| Formula | Space group | Case | Method | Remark | Highest optical phonon frequency at Γ [cm⁻¹] | experimental value |
|---|---|---|---|---|---|---|
| Ga1 La2 Ni8 Zn1 | P-6m2 | - | MACE-MPA-0 (machine-learned potential) | without LO-TO splitting | 279 | - |
| Ag1 Cu1 Ge1 Te3 | Cm | - | PBE | without LO-TO splitting | 202 | - |
| Al2 Mg1 O6 Zr1 | P4/mmm | - | PBEsol | without LO-TO splitting | 876 | - |
| beta-Si<sub>3</sub>N<sub>4</sub> | P6<sub>3</sub>/m | +1.6% biaxial strain parallel to (11-20), zero out-of-plane strain | PBEsol | without LO-TO splitting | 1002 | unstrained Si3N4 (P63/m): highest zone-centre phonon 1047 cm⁻¹ (Raman) |